Calculated properties

monoclinic ordered Mg$_{0.25}$Zn$_{0.5}$Hg$_{0.25}$Se$_{0.5}$Te$_{0.5}$ in Pm, monoclinic by DFT (LDA) -> hole mass (harmonic mean over directions) 0.145 m_e
ZrN in I4/mmm, neutral Zr vacancy, under +1.6% of biaxial strain in the (001) plane, 32-atom cell by DFT (r2SCAN) -> density of states within about 0.4 eV of the Fermi level 0.318 states/eV per atom
IrCu in P4/nmm by PET-OMat-S (machine-learned potential) -> shear modulus (Hill average) 101.5 GPa, Young's modulus (Hill average) 262.1 GPa, elastic constant C11 379.4 GPa, elastic constant C12 126.6 GPa, elastic constant C13 167.5 GPa, elastic constant C33 233.5 GPa
D019 MoCo3 in P63/mmc, Rh substituting for Co, 1 in 18 by SevenNet-l3i5 (machine-learned potential) -> substitution energy 0.04 eV
orthorhombic Cu$_2$BaSe$_2$ in Pnma, orthorhombic, (010) face, thickness t = 8.3 Å by DFT (r2SCAN) -> surface energy 0.57 J/m2
zinc silicate-II, molybdenum substitutional on zinc (Mo$_\text{Zn}$), 1/16 substitution by r2SCAN+rVV10 -> substitution energy 3.68 eV
La2W2O9 in P-1, Ge substituting for W (5-fold site), 1 in 4 by DFT (r2SCAN) -> net spin moment of the cell 2 μB, largest spin moment on one atom 0.574 μB
tetragonal PdMgSrSi$_2$ in I$\bar{4}$m2, tetragonal, platinum substitutional on palladium (Pt$_\text{Pd}$), 1/5 substitution by MACE-MPA-0 (machine-learned potential) -> substitution energy -0.46 eV
tetragonal Bi$_2$O$_2$Se (bismuth oxyselenide) in I4/mmm, tetragonal, rhenium substitutional on bismuth (Re$_\text{Bi}$), 1/18 substitution by hybrid DFT (HSE06) -> computed gap between filled and empty levels 0.421 eV, net spin moment of the cell 2 μB
tetragonal Au$_2$Nb$_3$ in I4/mmm, tetragonal by vdW-DF3-opt1 -> density of states within about 0.4 eV of the Fermi level 0.673 states/eV per atom
Ga3NP2 in Imm2, (010) surface, 5.5 Å film by PBEsol+D3(BJ) -> electron affinity 5.02 eV
B1 hafnium nitride by DFT-PBEsol -> lattice constant a 4.502 Å, density 14.01 g/cm³, mean distance to the nearest neighbour 2.251 Å, mean distance from Hf to its 6 nearest neighbours 2.251 Å [experiment: a = 4.52 Å (fcc), density 13.8 g/cm³ (cubic, 298 K)]
SrZn3Ga2 in P6/mmm, neutral Ga vacancy, 36-atom cell by hybrid DFT (HSE06) -> density of states within about 0.4 eV of the Fermi level 0.274 states/eV per atom
cubic SnCuAg in F$\bar{4}$3m, cubic, (110) face, thickness t = 6.4 Å by HSE12s (remark: doubtful) -> work function 4.33 eV
Zn2HfO4 in Pbam by DFT-PBEsol -> hole mass (harmonic mean over directions) 1.371 m_e, shear modulus (Hill average) 59.72 GPa, Young's modulus (Hill average) 160.5 GPa, median energy of the optical transitions 7.983 eV, Poisson's ratio (Hill average) 0.344
orthorhombic YLaGe$_3$ in Cmcm, orthorhombic by hybrid DFT (HSE06) -> density of states within about 0.2 eV of the Fermi level 0.437 states/eV per atom
monoclinic AuO in P2$_1$/c, monoclinic, (110) face, thickness t = 14.0 Å by HISS (remark: doubtful: it includes the strain energy of another functional's geometry) -> surface energy 1.32 J/m2
triclinic Al$_3$GaIn$_2$As$_6$ in P1, triclinic, germanium substitutional on gallium (Ge$_\text{Ga}$), 1/4 substitution by BEEF-vdW -> computed widest gap near the Fermi level 0.493 eV, computed gap between filled and empty levels 0.000 eV
orthorhombic ordered Cd$_{0.75}$Hg$_{0.25}$Se$_{0.5}$S$_{0.5}$ in Amm2, orthorhombic by DFT (r2SCAN) -> mean distance from Se to its 4 nearest neighbours 2.650 Å
tetragonal ordered Hf$_{0.5}$Zr$_{0.5}$Ir$_2$Zn in P4/mmm, tetragonal, neutral iridium vacancy (V$_\text{Ir}$), calculated in a cell of 32 atoms by hybrid DFT (HSE06) -> density of states within about 0.4 eV of the Fermi level 0.196 states/eV per atom
monoclinic TeAsI in P2$_1$/m, monoclinic, ultrathin sheet, 2-layer stack by HSE06+D3 -> computed band gap 1.49 eV
monoclinic Bi$_2$Sr$_2$O$_2$Te$_3$ in C2/m, monoclinic, neutral antisite bismuth on the strontium sublattice (Bi$_\text{Sr}$), calculated in a cell of 27 atoms by DFT-PBEsol -> computed widest gap near the Fermi level 0.712 eV, computed gap between filled and empty levels 0.000 eV
wurtzite beryllium oxide in P6$_3$mc, hexagonal, platinum substitutional on beryllium (Pt$_\text{Be}$), 1/18 substitution by hybrid DFT (HSE06) -> computed widest gap near the Fermi level 2.299 eV, computed gap between filled and empty levels 2.280 eV, net spin moment of the cell 2 μB [experiment: undoped BeO (P63mc): band gap 10.5 eV]
monoclinic InBa$_2$SbSe$_5$ in P2$_1$, monoclinic, sulfur substitutional on selenium (S$_\text{Se}$) (next to 1 In and 2 Sb), 1/20 substitution by rev-vdW-DF2 (remark: doubtful: the cells may differ in a second way, such as a distortion that only some of them made, so their differences needn't come from the stated change) -> computed widest gap near the Fermi level 0.682 eV, computed gap between filled and empty levels 0.682 eV [experiment: undoped InBa2SbSe5 (Cmc21): band gap 1.92 eV (powder)]